formula & symmetry & case & functional & remark & result & measured \\
\hline
monoclinic HfTiWGe$_{6}$ & P2, no. 3 & neutral Ti-on-W antisite defect, 36-atom cell & vdW-DF-cx & - & density of states within about 0.4 eV of the Fermi level 0.331 states/eV per atom & - \\
Fe6IrGa & R-3m & neutral Fe vacancy (next to 4 Fe, 3 Ga and 1 Ir), 32-atom cell & PBEsol+DMFT & - & largest lasting moment of a d shell in the paramagnet 2.410 μB; largest instantaneous moment of a d shell 2.697 μB & - \\
Mg3YNi8 & R3m & Ca substituting for Mg (next to 4 Mg and 12 Ni), 1 in 12 & r2SCAN+rVV10 & - & substitution energy 0.0 eV & - \\
Fe$_{2}$Pt & - & (001) film, about 11 Å thick, with Cu for the outermost Fe & r2SCAN & - & theoretical band gap 0.0 eV & - \\
tetragonal CoPtO$_{4}$ & I4$_{1}$md, no. 109 & Co-site Al, 1 in 4 & r2SCAN & doubtful & substitution energy -5.1 eV & - \\
MgCuS2 & P3m1 & - & PBEsol+DMFT & - & largest lasting moment of a d shell in the paramagnet 0.055 μB; largest instantaneous moment of a d shell 0.554 μB; mass enhancement of the quasiparticles 1.057 & - \\
PtS2O8 & C2/m & - & r2SCAN+D3(BJ) & - & theoretical widest gap near the Fermi level 2.241 eV; theoretical gap between filled and empty levels 2.241 eV & - \\
orthorhombic ordered Ru$_{2}$Si$_{1.5}$Ge$_{1.5}$ & C222, no. 21 & - & PBEsol & - & energy of formation -0.5 eV per atom & - \\
Zr3SSe4Te & P3m1 & As substituting for S, 1 in 4 & rVV10 & - & substitution energy 2.1 eV & - \\
monoclinic Na$_{2}$Li$_{2}$RuO$_{4}$ & C2/m, no. 12 & - & HSE06 & not the ground state & theoretical widest gap near the Fermi level 2.257 eV; theoretical gap between filled and empty levels 2.257 eV; largest spin moment on one atom 1.326 μB & - \\
tetragonal In$_{3}$PAs$_{2}$ & I$\bar{4}$m2, no. 119 & (100) surface plane, 4.3 Å film & r2SCAN & - & mean distance to the nearest neighbour 2.543 Å; distance between the film's outermost nuclei 3.410 Å; shortest distance between two atoms 2.479 Å & - \\
monoclinic Sr$_{2}$V$_{2}$O$_{7}$ (strontium pyrovanadate) & C2/m, no. 12 & (110) surface plane, 11.8 Å film & r2SCAN & - & theoretical band gap 3.8 eV & bulk Sr2V2O7 (P-1): band gap = 2.97 eV (powder, UV-visible absorption edge) \\
rhombohedral W$_{3}$TeO$_{12}$ & R$\bar{3}$, no. 148 & - & PBEsol & - & energy of formation -1.9 eV per atom & - \\
Ga5AlP6 & Pmm2 & neutral Al-on-P antisite (site 2 of 4), 24-atom cell & HISS & doubtful: the moment doesn't fit the electron count, so bands are partly filled on this k-mesh & theoretical widest gap near the Fermi level 0.412 eV; theoretical gap between filled and empty levels 0.000 eV; net spin moment of the cell 1.5 μB; largest spin moment on one atom 0.233 μB & - \\
FeRh2Pt & P4/mmm & - & SOGGA & - & density of states within about 0.4 eV of the Fermi level 1.004 states/eV per atom; spin polarisation near the Fermi level 5.82 %; largest spin moment on one atom 3.110 μB & - \\
hexagonal VNiGa & P6$_{3}$/mmc, no. 194 & - & HSE03 & - & density of states within about 0.2 eV of the Fermi level 0.712 states/eV per atom & - \\
hexagonal Co$_{5}$Ni & P$\bar{6}$2m, no. 189 & - & BEEF-vdW & doubtful: it includes the strain energy of another functional's geometry & energy of formation 0.0 eV per atom & - \\
tetragonal YPdGa$_{2}$Al$_{4}$ & P4/mmm, no. 123 & neutral Y self-interstitial, 32-atom cell, from the pure elements & MS1 & doubtful: it includes the strain energy of another functional's geometry & defect formation energy 2.6 eV & - \\
orthorhombic HfNbPt$_{2}$Ge$_{2}$ & Pmn2$_{1}$, no. 31 & - & MACE-MPA-0 (machine-learned potential) & - & volume 16 Å³ per atom & - \\
orthorhombic WPd$_{4}$Au & Pmmm, no. 47 & - & r2SCAN+D3(BJ)-ATM+SOC & - & theoretical band gap 0.0 eV & - \\
triclinic Ga$_{3}$AlN$_{2}$P$_{2}$ & P1, no. 1 & neutral N vacancy (site 3 of 4), 32-atom cell, from the pure elements & PET-MAD-S 1.6 (machine-learned potential) & - & defect formation energy 2.3 eV & - \\
RuNi4Al5 & P4/mmm & (101) surface, 11.4 Å film & LDA & - & density of states within about 0.2 eV of the Fermi level 0.550 states/eV per atom & - \\
monoclinic Mg$_{2}$CdZnO$_{4}$ & Cm, no. 8 & neutral O vacancy (next to 2 Cd, 1 Mg and 1 Zn), 32-atom cell, from the pure elements & r2SCAN & - & defect formation energy 3.2 eV & - \\
In6AlAs2Sb5 & Cm & neutral In vacancy (site 4 of 6), 42-atom cell & r2SCAN & - & mean outward shift of the defect site's first shell of neighbours -0.355 Å; largest shift of a host atom 0.473 Å & - \\